Simulation summary

With r2SCAN, we obtain for a sheet of ordered MoS$_{1.5}$Se$_{0.5}$ (space group P2/m, monoclinic) (2-layer) a conduction band minimum below the vacuum level of 4.48 eV. With PET-OMat-S (machine-learned potential), we obtain for GaIn$_{2}$AlAs$_{4}$ (space group P$\bar{4}$2m, tetragonal) an atomic volume of 26.5 Å3/atom. Calculations on InMnNi$_{2}$ (space group Fm$\bar{3}$m, cubic) with PBEsol yield a DOS within ~0.2 eV of E$_{F}$ of 0.695 states/eV per atom, a Fermi-surface average of v$_{F}$ of 4.629 10⁵ m/s, a spin polarization P close to the Fermi level of -34.83 % and a highest spin moment of any atom of 3.686 Bohr magnetons. As measured, InMnNi2 (Fm-3m) has an ordered moment of 3.7 μB (for Mn, 15 K, XMCD). With PBEsol, we obtain for ordered CoGe$_{0.125}$Si$_{0.875}$ (space group R3, rhombohedral) an a of 6.229 Å and a c of 15.31 Å.